According to DFT-HSE06, CdLiPTe4 [I-4] (remark: without LO-TO splitting) has a highest zone-center phonon of 374 cm-1.
According to PET-OMat-S (machine-learned potential), PtVGe [P2_1/m] (remark: without LO-TO splitting) has a highest zone-center phonon of 291 cm-1.
According to MACE-MPA-0 (machine-learned potential), CaSiTeO6 [P-6c2] (remark: without LO-TO splitting) has a highest zone-center phonon of 754 cm-1.
According to DFT-PBEsol, Cd3ZnS2Te2 [Cm] (remark: without LO-TO splitting) has a highest zone-center phonon of 297 cm-1.
According to DFT-PBEsol, CuSrSeF [P4/nmm] (remark: without LO-TO splitting) has a highest zone-center phonon of 302 cm-1.
According to DFT-r2SCAN, Al4NP2As [Pmm2] (+1% uniaxial strain along [001]) (remark: without LO-TO splitting) has a highest zone-center phonon of 542 cm-1.
According to DFT-r2SCAN, Hf2ScN [P63/mmc] (-2.4% uniaxial strain along [11-20]) (remark: without LO-TO splitting) has a highest zone-center phonon of 505 cm-1.
At the DFT-PBEsol level, rhombohedral tetraaluminium tricarbide [R-3m] (remark: without LO-TO splitting) shows a highest zone-center phonon of 858 cm-1. Measurements on Al4C3 (R-3m) find a highest zone-centre phonon of 864 cm⁻¹ (the highest of six Raman-active modes, at room temperature, by Raman spectroscopy, on a powder).
At the DFT-PBEsol level, ZrBi2O5 [Cmc2_1] (remark: without LO-TO splitting) shows a highest zone-center phonon of 780 cm-1.
According to DFT-r2SCAN, dilanthanum trisulfide [R-3] (on the lattice of Lu2S3) (remark: without LO-TO splitting) has a highest zone-center phonon of 413 cm-1.
According to DFT-PBEsol, Rb2NbMnF6 [Fm-3m] (remark: without LO-TO splitting) has a highest zone-center phonon of 452 cm-1.
At the DFT (LDA) level, La2Se3 [P-3m1] (remark: without LO-TO splitting) shows a highest zone-center phonon of 179 cm-1.
At the GFN1-xTB (tight binding) level, zirconium trisulphide [P2_1/m] (+0.75% uniaxial strain along [100]) (remark: doubtful: it relaxed to a cell whose proportions differ from the given one's by over 8%; without LO-TO splitting) shows a highest zone-center phonon of 485 cm-1. As measured, unstrained ZrS3 (P21/m) has a highest zone-centre phonon of 529 cm⁻¹ (298 K, Ag mode, Raman).
According to BLYP, dilithium peroxide [P4_2/mnm] (remark: without LO-TO splitting) has a highest zone-center phonon of 811 cm-1. When LiO (P63/mmc) is measured, the highest zone-centre phonon is 790 cm⁻¹ (powder, Raman).
At the DFT-PBEsol level, HfZn6O8 [Fm-3m] (remark: without LO-TO splitting) shows a highest zone-center phonon of 631 cm-1.
At the DFT-PBEsol level, Pt2Mo-type VNi2 [Immm] (-1.6% biaxial strain in the (010) plane) (remark: without LO-TO splitting) shows a highest zone-center phonon of 286 cm-1.
At the DFT-PBEsol level, SnLi2GeSe3S [Cm] (+0.8% biaxial strain in the (100) plane) (remark: without LO-TO splitting) shows a highest zone-center phonon of 362 cm-1.
At the DFT-PBEsol level, Al2In4As3P3 [P3m1] (remark: without LO-TO splitting) shows a highest zone-center phonon of 430 cm-1.
At the PET-OMAD-S (machine-learned potential) level, Be3HgS3Se [R3m] (remark: without LO-TO splitting) shows a highest zone-center phonon of 638 cm-1.
At the MACE-MPA-0 (machine-learned potential) level, MnAg2AuS4 [I-42m] (remark: doubtful: it relaxed to a cell whose proportions differ from the given one's by over 8%; without LO-TO splitting) shows a highest zone-center phonon of 345 cm-1.
At the DFT-r2SCAN level, InCsBr2 [R-3m] (+0.75% biaxial strain in the (0001) plane) (remark: without LO-TO splitting) shows a highest zone-center phonon of 86 cm-1.
According to DFT-r2SCAN, ZnCu2Sc3 [P4/mmm] (remark: without LO-TO splitting) has a highest zone-center phonon of 239 cm-1.
At the DFT-r2SCAN level, ZnFeCo2 [P4/mmm] (remark: without LO-TO splitting) shows a highest zone-center phonon of 299 cm-1.
At the DFT-HSE06 level, Ni2LaPO [Cmcm] (remark: without LO-TO splitting) shows a highest zone-center phonon of 384 cm-1.